Computed values

[GLLB-SC] PbFCl-type BaFI: calculated smallest direct gap = 6.476 eV
[SCAN] ε-FeSi (P2_13): calculated smallest direct gap = 0.438 eV; vs expt.: smallest direct gap = 0.08 eV (single crystal, 4.2 K, infrared reflectivity and THz spectroscopy)
[DFT (PBEsol)] R8 Sn (R-3), (11-20) surface plane, 7.0 Å film, hydrogen-capped: calculated smallest direct gap = 0.759 eV; vs expt.: bulk Sn (α (gray tin), Fd-3m): band gap = 0.0 eV (zero-gap)
[HSE06+D3(BJ)-ATM] YNbO4 (P21): calculated smallest direct gap = 4.384 eV; vs expt.: YNbO4 (C2/c): optical gap = 4.4 eV (at an unstated temperature, from Tauc plots of transmittance, on a single crystal)
[r2SCAN meta-GGA] MgCdZn2S4 (P3m1), (11-20) surface plane, 7.8 Å film: calculated smallest direct gap = 2.979 eV
[PBE0@PBE] WMoSTe3 (Pmc21), sheet, 1 layer: calculated smallest direct gap = 2.320 eV
[DFT-LDA] GeSb2S2Te2 (R3m), nanosheet, 1 layer: calculated smallest direct gap = 0.735 eV
[HSE06@PBE] In2AlP2Sb (Imm2), (100) surface plane, 4.2 Å film: calculated smallest direct gap = 2.045 eV
[HSEsol] ZnSiN2 (P3m1), (11-20) surface plane, 4.6 Å film: calculated smallest direct gap = 2.338 eV
[HSE06 hybrid DFT] Hf3TiS8 (P-3m1), nanosheet, 1 layer: calculated smallest direct gap = 1.513 eV
[HSE06@PBE] InGaAlP3 (Cm), (010) surface plane, 5.9 Å film: calculated smallest direct gap = 1.565 eV
[r2SCAN+D3(BJ)] monoclinic As2Se3 (P21/c), sheet, 1 layer: calculated smallest direct gap = 2.267 eV; vs expt.: bulk As2Se3 (phase not stated): smallest direct gap = 2.0 eV (single crystal, 300 K, optical absorption)
[HSE06@PBE] GeSiO4 (P2_1/c), (010) surface plane, 4.4 Å film: calculated smallest direct gap = 4.803 eV
[SCAN] GeSi5 (P3m1): calculated smallest direct gap = 1.802 eV
[PBE0@PBE] InGaAsP (P3m1), (11-20) surface, 6.2 Å film: calculated smallest direct gap = 2.637 eV
[TPSS] δ-ZnCl2, (100) surface plane, 9.6 Å film: calculated smallest direct gap = 3.586 eV